MgPb3Zn2Te6 (P3m1), on the lattice of MgCd3Zn2Te6 | DFT-PBEsol | mean nearest-neighbour distance 2.735 Å | ⟨d_NN⟩ (Pb site, 4-fold coordination) 2.934 Å
Ge3Si3N8 (C2, monoclinic), +1.5% (010) biaxial strain | MACE-MPA-0 (machine-learned potential) | strain energy E_s 4.704 meV atom⁻¹ | avg. in-plane stress (+ = tension) 4.618 GPa
IrSrBaO4 (I4mm, tetragonal), uniaxially strained by -4.5% along [100] | DFT-PBE | density of states N(E) averaged over approximately E_F ± 0.2 eV 0.322 states/eV per atom | σ_uniaxial (tensile > 0) -6.781 GPa
CuAg6Co5 (P3m1, trigonal), -2.4% (10-10) biaxial strain | DFT-PBE | computed band gap E_g 0.00 eV
NiK2Cl4 (P4/mmm, tetragonal) | DFT-r2SCAN | formation energy -1.63 eV per atom
Sn2Fe5ScC2 (I4/mmm, tetragonal) | PET-OMat-S (machine-learned potential) (remark: not the ground state) | c44 35.02 GPa
ZrSi5N8 (Pm, monoclinic), -1.6% (100) biaxial strain | HSE06@PBE | computed lowest direct band-gap energy E_dir 3.983 eV
SnHfS4 (P-4m2, tetragonal) | DFT-PBEsol | volume per atom 20.8 Å³ per atom
ZrBr (R-3m), +1.6% biaxial strain in the (0001) plane | PBE+D3(BJ) | lattice parameter along the a axis 3.543 Å | c 27.79 Å | theoretical density 5.644 g/cm3 | mean nearest-neighbour distance 2.771 Å | shortest Zr nearest-neighbour distance 2.771 Å | longest Zr–X distance (X = first-shell neighbor) 3.091 Å; vs experiment: unstrained ZrBr (R-3m): a = 3.503, c = 28.071 Å (X-ray powder diffraction)
ZnHgSeTe (R3m, rhombohedral) | DFT (LDA) | formation energy -0.29 eV per atom
Ni5CoFeMn (Pmm2, orthorhombic) | MACE-MPA-0 (machine-learned potential) | volume per atom 11.3 Å³ per atom
K3Sb (P63/mmc), +2% biaxial strain in the (0001) plane | DFT (LDA) (remark: without LO-TO splitting) | highest optical phonon frequency at Γ 140 cm^-1
alpha-GaAgO2 | optB88-vdW | K_0 140 GPa; vs experiment: bulk modulus = 169 GPa (3-layer polytype, powder, synchrotron XRD to 9.7 GPa)
SnZrS2Se2, isolated sheet | DFT-r2SCAN | mean nearest-neighbour distance 2.617 Å | distance between the outermost atomic planes 3.196 Å | lattice parameter along the a axis 3.740 Å | lattice constant b 6.604 Å | ⟨d_NN⟩ (Zr site, 6-fold coordination) 2.633 Å
chalcopyrite InCuSe2 (I-42d, tetragonal) | r2SCAN+D4 | minimum optical phonon frequency ω_min at the Γ point (imaginary modes negative) 56.52 cm^-1
In5GaAlN7 (R3m) | DFT-r2SCAN (remark: doubtful: the gap is so narrow that the bands may be inverted) | electron effective mass m* 0.04 m₀
Tl2ZnZrS4 (C2/m) | DFT-PBE | computed band gap E_g 1.01 eV
Al3Ga2YN6 (Cm, monoclinic) | DFT-PBEsol | theoretical density 4.588 g/cm3 | mean nearest-neighbour distance 1.930 Å | lattice parameter along the a axis 11.86 Å | lattice constant b 3.236 Å | c 7.653 Å | angle β between the conventional lattice vectors a and c 104.1 deg
Zr2HfSiO8 (C2/m, monoclinic) | DFT-PBEsol | volume per atom 11.3 Å³ per atom
GaBNP (P3m1, trigonal) | PET-OMat-S (machine-learned potential) (remark: without LO-TO splitting) | highest optical phonon frequency at Γ 872 cm^-1
Zn4Mn3W (P4/mmm, tetragonal) | DFT-r2SCAN | density of states N(E) averaged over approximately E_F ± 0.2 eV 0.528 states/eV per atom | spin polarization near the Fermi level -14.21 % | maximum site-projected spin moment 3.564 μ_B
DyFeCo4 (P-6m2), -1% biaxial strain in the (0001) plane | DFT-PBEsol | net spin moment 2.11 μB/atom
AlCoCu2 (P3m1, trigonal), fixed Ir2CoAl cell | DFT-PBEsol | orientation-averaged ρλ product 11.52 10⁻¹⁶ Ω m² | (ρλ)_ab 11.60 10⁻¹⁶ Ω m² | (ρλ)_c 11.37 10⁻¹⁶ Ω m²
Ni7Au (Fm-3m) | DFT-PBEsol | lattice parameter along the a axis 7.121 Å | theoretical density 11.18 g/cm3 | mean nearest-neighbour distance 2.518 Å | shortest Ni nearest-neighbour distance 2.518 Å | longest Ni–X distance (X = first-shell neighbor) 2.518 Å